Computed values

| Formula | Symmetry | System | Functional | Remark | Result | experiment |
|---|---|---|---|---|---|---|
| YScC3N6 | Cm | - | BLYP | - | average volume per atom 12.6 Å3/atom | - |
| NiPdGe2 | P21/m | - | DFT-r2SCAN | - | mean density of states in a window of roughly ±0.2 eV centred on EF 0.273 states/eV per atom | - |
| CrRh2 | Cm | - | DFT-r2SCAN | - | formation enthalpy 0.04 eV per atom | - |
| orthorhombic BiSCl | Pnma | constrained to the BiSBr lattice | AM05 | - | calculated minimum direct energy gap 1.882 eV | unstrained BiSCl (Pnma): band gap = 1.89 eV (experimental value quoted from Springer Materials) |
| hexagonal TaPd2Al | P63/mmc | - | PET-OMAD-S (machine-learned potential) | - | second-order elastic constant C44 62.43 GPa; isotropic Poisson ratio (VRH) 0.325; isotropic aggregate VP 5.085 km/s; aggregate shear-wave velocity VS 2.588 km/s; Debye temperature from elastic constants 344.4 K | - |
| HgGaCl4 | P-1 | - | HSE06+D3 | - | longest center-to-vertex distance in the Hg coordination polyhedron 2.574 Å | - |
| monoclinic PdAuCu3 | C2/c | - | HSE12 | - | calculated band-gap energy 0.00 eV | - |
| tetragonal LiGaSe2 | I-42d | - | r²SCAN-L | - | me* 0.29 mₑ | - |
| tetragonal Pd7Cu | I4/mmm | - | SevenNet-l3i5 (machine-learned potential) | - | average volume per atom 15.1 Å3/atom | - |
| triclinic C10H14O4Pd | P-1 | - | DFT-HSE06 | - | calculated band-gap energy 3.74 eV | - |
| Co4Fe2PtNi3 | P4mm | - | DFT-r2SCAN | - | formation enthalpy -0.08 eV per atom | - |
| rhombohedral MgHf2N | R-3m | initialized in the R-3m phase | DFT-r2SCAN | - | formation enthalpy -0.98 eV per atom | - |
| tetragonal Ta3NbMo2 | P4/mmm | - | DFT-r2SCAN | - | average volume per atom 17.1 Å3/atom | - |
| Ru6Cu2IrCo6 | Cm | -1.6% uniaxial strain along [001] | DFT-r2SCAN | not the ground state | a-axis lattice constant 4.557 Å; unit-cell edge length b 7.925 Å; c 10.51 Å; calculated density 11.30 g/cm³; average nearest-neighbor distance ⟨dNN⟩ 2.542 Å; shortest Co nearest-neighbour distance 2.517 Å | - |
| Cu2MoSe4 | I-42m | +1.2% shear strain between [100] and [001] | TASK | - | calculated minimum direct energy gap 1.429 eV | - |
| trigonal W2CoPd2Si4 | P3m1 | - | DFT-r2SCAN | - | average volume per atom 15.1 Å3/atom | - |